| compound | space group | system | theory | remark | result | experiment |
|---|---|---|---|---|---|---|
| Ni6NbMo2SbO17 | R3 | - | r2SCAN+U+rVV10 | the magnetic order is undecided | magnetization M 0.15 μB per atom | - |
| Ta3VAsP3 | Pmm2 | (001) surface | DFT-PBEsol | - | E_surf 2.43 J/m2 | - |
| Se2Ta3 | I4/mmm | - | r2SCAN+rVV10 | - | volumetric mass density 12.00 g/cm3; E_hull (compound itself excluded from the hull) 37 meV atom⁻¹; cohesive energy per atom 6.67 eV/atom; DOS at the Fermi level 0.35 per eV per atom | - |
| CdF6Mg2 | Pbcn | - | r2SCAN+rVV10 | - | volumetric mass density 4.37 g/cm3; E_hull (compound itself excluded from the hull) 22 meV atom⁻¹; cohesive energy per atom 4.54 eV/atom | - |
| BiK3O | P1 | - | DFT-r2SCAN | - | magnetization M 0.00 μB per atom | - |
| InMg11S8Se4 | P1 | - | DFT-r2SCAN | - | electronic dielectric permittivity εel (r2SCAN meta-GGA) 4.47 | - |
| orthorhombic CaHfO3 | - | - | derived from the study of a defect (r2SCAN, against HSE06's band edges), and from the study of self-trapping (r2SCAN, with the carrier's self-interaction removed) | - | energy to replace an electron hole with H⁺ -1.29 eV | - |
| MgO3Si | P-1 | - | DFT-r2SCAN | - | volumetric mass density 3.20 g/cm3; cohesive energy per atom 5.94 eV/atom | MgO3Si (enstatite, Pbca): density 3.194 g/cm³ (298 K, X-ray diffraction) |
| Ag4VWO8 | F-43m | - | DFT-r2SCAN | the magnetic order is undecided | magnetization M 0.07 μB per atom | - |
| GeSe | Pca2_1 | - | r2SCAN+D4 | - | ΔHf -0.20 eV/atom | GeSe (Pnma): formation enthalpy -50.3 kJ/mol (298.15 K) |
| HfPt2 | I4/mmm | (001) surface | DFT-r2SCAN | - | electron work function 4.79 eV | - |
| Chevrel-phase MgMo3Se4 | P-1 | (100) slab | DFT-r2SCAN | - | IP 4.43 eV | - |
| trirutile Fe2O6Te | - | - | r2SCAN+rVV10 | - | max. atomic moment 3.89 μ_B; volume magnetization μ0M 0.00 T; energetic preference for ferromagnetism over the lowest-lying alternative ordering -133 meV per magnetic atom | ordered moment 4.2 μB (tetragonal, for Fe, neutron diffraction) |
| Cd7HgTe8 | F-43m | - | r2SCAN+rVV10 | - | magnetization M 0.00 μB per atom | - |
| BFe2O6Rh | Pnma | - | r2SCAN+U | - | calculated Eg (direct) 1.63 eV; calculated energy gap including spin-orbit interaction 1.57 eV | - |
| Ge2Ru3O10 | Cmmm | - | DFT-r2SCAN | - | K0 259 GPa | - |
| Fe3Ga2 | C2/m | (11-2) slab, slab: large | RPBE | - | RPBE ΔE_ads(*O) -0.01 eV | - |
| Ba3O8Sr | P2/c | - | r2SCAN+rVV10 | - | G-modulus 41 GPa; Young modulus 105 GPa | - |
| CuO | P-1 | (001) slab | r2SCAN+U+rVV10 | - | electron work function 6.19 eV | CuO (C2/c): work function 5.34 eV (photoemission) |
| CoGaSc2 | P4/mmm | - | DFT-r2SCAN | - | G-modulus 62 GPa; Young modulus 153 GPa | - |
| MgRh2Sn2 | P-3m1 | (0001) surface | DFT-r2SCAN | on (0001), next to Rh | r2SCAN dissociative adsorption energy of H2 (adjacent fragments) -0.37 eV | - |
| AsGa3Mo3Si2 | C2 | (021) slab | r2SCAN+rVV10 | - | E_surf 2.04 J/m2 | - |
| O3W | P6 | - | DFT-HSE06 | - | calculated band gap 3.59 eV | O3W (phase not stated): band gap 2.8 eV (orthorhombic) |
| CaRh2Ga2 | I4/mmm | - | DFT-r2SCAN | - | G-modulus 42 GPa; Young modulus 110 GPa | - |
| BO4V | I-4 | - | DFT-HSE06 | - | magnetization M 0.00 μB per atom | - |
| Ga2MoO6 | P4_2/mnm | - | r2SCAN+rVV10 | - | volume per atom 10.2 Å³/atom | - |
| F30H11LiN6Sc12 | P1 | - | DFT-r2SCAN | - | self-trapping energy for holes 1.55 eV; separation between the STH level and the top of the valence band 3.12 eV | - |
| AlO4V | R-3 | - | r2SCAN+rVV10 | - | K0 64 GPa | - |
| C2Na2O4 | P2_1/c | - | derived from HSE06, and from the study of self-trapping (r2SCAN+rVV10, with the carrier's self-interaction removed), with any spin-orbit correction | - | calculated Eg (incl. any SOC shift) − STH level depth 1.72 eV | - |
| Mg2B2O5 | P-1 | - | DFT-HSE06 | - | volume per atom 9.5 Å³/atom | volume 9.52 Å³/atom (296 K, diffraction) |
| BeGa5Mg3 | Pnma | - | DFT-r2SCAN | - | volume per atom 17.5 Å³/atom | - |
| CoNi2Si6 | Immm | - | DFT-r2SCAN | - | volumetric mass density 5.01 g/cm3; E_hull (compound itself excluded from the hull) -16 meV atom⁻¹; cohesive energy per atom 5.09 eV/atom; DOS at the Fermi level 0.12 per eV per atom | - |